Simulation summary

Task: estimate the optB88-vdW result for ZrRuN2 (#166) (+1.5% [11-20] uniaxial strain).
Answer: V/N 11 Å³ per atom

Q: What does GGA-PBEsol give for marcasite-type ruthenium diantimonide (-0.75% equibiaxial strain in (100))?
A: The V/N is 21 Å³ per atom.
When unstrained RuSb2 (Pnnm) is measured, the volume is 21.05 Å³/atom (diffraction).